ordered In0.75Ga0.25N (space group Pm), applied [001]–[010] shear of +1.5%
functional: LDA
remark: doubtful: so small a gap may close between the k-points
calculated band gap: 0.07 eV

CaGe4HfRu4 (space group C2/m), applied [001]–[010] shear of +1.2%
functional: PBEsol
calculated band gap: 0.00 eV

Ni10Zn3Si3 (space group Amm2), +0.75% biaxial strain in the (010) plane
functional: LDA
calculated band gap: 0.00 eV

PtCoNi6 (space group P4/mmm)
functional: LDA
calculated band gap: 0.00 eV

ordered Sc0.5In0.5N (space group P-6m2), +1.2% axial strain in the [0001] direction
functional: PBEsol
calculated band gap: 0.33 eV

SnGe3Te4 (space group R-3m)
functional: LDA
remark: doubtful: the gap is so narrow that the bands may be crossed or inverted
calculated band gap: 0.11 eV

CoMoSi (space group F-43m), biaxially strained by -3% in the (001) plane
functional: revPBE
calculated band gap: 0.00 eV

PtS2Se2Sn (space group P2/m)
functional: r2SCAN+rVV10
calculated band gap: 0.42 eV

O6Pb2SnTi (space group Pmm2)
functional: HSE06
calculated band gap: 3.41 eV

ordered PbS0.5Se0.5 (space group Pmm2), +1% axial strain in the [010] direction
functional: HSE06
remark: doubtful: the step to a band edge, which was taken from another method's bands, may not hold here
calculated band gap: 1.00 eV
measured: unstrained PbS0.5Se0.5 (alloy, Fm-3m): band gap 0.33 eV (300 K)

BiSbTe3, isolated sheet
functional: LDA
calculated band gap: 0.72 eV

CeCoSi (space group P4/nmm)
functional: PBEsol
calculated band gap: 0.00 eV
measured: band gap 0 eV (a metal, no gap)

O8Si3Zr (space group P-4m2), at 6 GPa
functional: optB88-vdW
calculated band gap: 4.38 eV

ordered GaTe0.5Se0.5 (space group P63mc)
functional: HSE06@PBE
calculated band gap: 1.06 eV
measured: GaTe0.5Se0.5 (alloy, monoclinic, C2/m): band gap 1.8 eV (nanostructure, photoluminescence)

ordered Ta0.25Nb0.75N (space group Pmm2), -3% axial strain in the [010] direction
functional: PBE
calculated band gap: 0.28 eV

alpha-AsGaO4 (space group P3121), biaxially strained by -3% in the (11-20) plane
functional: LDA
calculated band gap: 2.88 eV

HfO6SiSn (space group P2221), P2221 ordering, 100% unlike pairs
functional: HSE06@PBE
calculated band gap: 5.08 eV

InGaAl2P4 (space group P3m1), +1.5% biaxial strain in the (0001) plane
functional: GW (G0W0 from PBE)
calculated band gap: 1.74 eV

HfP (space group P63/mmc), keeping the TiP lattice
functional: RPBE
calculated band gap: 0.00 eV

Ta2NbMoC4 (space group C2/m), +1.5% biaxial strain in the (100) plane
functional: TPSS
calculated band gap: 0.00 eV

AlAsPTl (space group Pmm2)
functional: r2SCAN
calculated band gap: 0.47 eV

SnSe, sheet, +1% biaxial strain in its plane
functional: HSE03
remark: doubtful: the k-points may have missed a band edge, or a crossing of bands
calculated band gap: 1.16 eV

GeO8Si2Zr (space group P-1)
functional: PBEsol
calculated band gap: 2.53 eV

MoS4Se4W3 (space group Cm), applied [001]–[010] shear of +3%
functional: PBEsol
calculated band gap: 0.72 eV